Simulation summary

## erniggliite (Tl2As2SnS6)
MACE-MPA-0 (machine-learned potential) results
cell volume per atom: 27.2 Å³ per atom
expt.: volume 25.17 Å³/atom (diffraction)

## Cd3HgZn2Te6 (P3m1)
PET-MAD-S 1.6 (machine-learned potential) results
cell volume per atom: 33.0 Å³ per atom

## Cd2Zn3O5 (Immm), at 4 GPa
PBE results
cell volume per atom: 11.8 Å³ per atom

## ordered Hf0.5Ti0.5GeSi (F222)
PET-OMat-S (machine-learned potential) results
cell volume per atom: 16.2 Å³ per atom

## ordered YSc0.5In1.5N3 (C2), +2.4% uniaxial deformation along [001]
r2SCAN results
cell volume per atom: 13.3 Å³ per atom

## ordered Si0.5Ge0.5 (Imm2), -1% (001) biaxial strain
LDA results
cell volume per atom: 21.5 Å³ per atom

## Hf2TiO6 (P-3m1)
AM05 results
cell volume per atom: 10.1 Å³ per atom

## BaZrS2 (R-3m)
PBE results
cell volume per atom: 23.5 Å³ per atom

## Co3CuBi8 (R-3)
PBE results
cell volume per atom: 24.0 Å³ per atom

## ordered Ge0.2Si0.8 (R-3m), -0.5% (0001) biaxial strain
PBE results
cell volume per atom: 20.8 Å³ per atom

## zinc-blende NbN (F-43m)
PBEsol results
cell volume per atom: 13.1 Å³ per atom
expt.: NbN (Fm-3m): volume 10.47 Å³/atom (diffraction)

## cubic perovskite PbHfO3
r2SCAN results
cell volume per atom: 14.0 Å³ per atom
expt.: PbHfO3 (Pbam): volume 14.12 Å³/atom (diffraction)

## ordered ScGa0.5Al0.5O3 (P-6m2), -3.6% (11-20) biaxial strain
PBEsol results
cell volume per atom: 10.3 Å³ per atom

## Sr2TiN2Br2 (I4/mmm), at 15 GPa
PBEsol results
cell volume per atom: 16.3 Å³ per atom

## Co3Pd2Ge2Si3 (Cmmm), at 4 GPa
PET-OMat-S (machine-learned potential) results
cell volume per atom: 13.2 Å³ per atom

## LiF, at 5 GPa
LDA results
cell volume per atom: 7.1 Å³ per atom
expt.: LiF (Fm-3m) at ambient pressure: volume 8.17 Å³/atom (diffraction)

## beta-quartz GeO2 (P6222)
SevenNet-l3i5+D3(BJ) (machine-learned potential) results
cell volume per atom: 16.5 Å³ per atom
expt.: GeO2 (P42/mnm): volume 9.22 Å³/atom (diffraction)

## TaMo3CN (Cm), +1.5% (001) biaxial strain
r2SCAN results
cell volume per atom: 12.8 Å³ per atom

## Hf3Ge2 (P4/mbm)
CHGNet 0.3.0 (machine-learned potential) results
cell volume per atom: 19.0 Å³ per atom

## LaGdO2Te (P3m1)
PBE results
cell volume per atom: 21.3 Å³ per atom

## Zn2As2O7 (C2/m), -2.4% (010) biaxial strain
MACE-MPA-0 (machine-learned potential) results
cell volume per atom: 12.3 Å³ per atom
expt.: unstrained Zn2As2O7 (C2/c): volume 12.13 Å³/atom (240 K, diffraction)

## InGaSe3 (R3c)
PBE results
cell volume per atom: 24.5 Å³ per atom

## Ti7Ru3Al4 (P4mm)
MACE-MPA-0 (machine-learned potential) results
cell volume per atom: 15.7 Å³ per atom

## AlNbO4 (P-421m)
PBEsol results
cell volume per atom: 10.5 Å³ per atom

## InGaO3 (R-3c)
r2SCAN+D3(BJ) results
cell volume per atom: 10.6 Å³ per atom
expt.: InGaO3 (P63/mmc): volume 11.42 Å³/atom (diffraction)

## Ba2Mn2Sb3Bi (Immm), +1.5% (001) biaxial strain
PBE results
cell volume per atom: 31.8 Å³ per atom

## BC2As (Pmm2), +1% (100) biaxial strain
LDA results
cell volume per atom: 9.2 Å³ per atom

## CaPbHf2O6 (Amm2)
r2SCAN results
cell volume per atom: 13.5 Å³ per atom

## Mg2HgSeTe2 (I-4m2), +2.4% (001) biaxial strain
PET-MAD-S 1.6 (machine-learned potential) results
cell volume per atom: 32.1 Å³ per atom

## ordered ZnTe0.25Se0.25S0.5 (Cm)
r2SCAN results
cell volume per atom: 22.5 Å³ per atom

## 24R-SiC (R3m), +1.2% uniaxial deformation along [1-100]
non-SCC DFTB (tight binding) results
cell volume per atom: 10.6 Å³ per atom
expt.: unstrained SiC (24-layer polytype, R3m): volume 10.37 Å³/atom (diffraction)

## Mg4ReN4 (P-43m), -3% (001) biaxial strain
MACE-MPA-0 (machine-learned potential) results
cell volume per atom: 12.1 Å³ per atom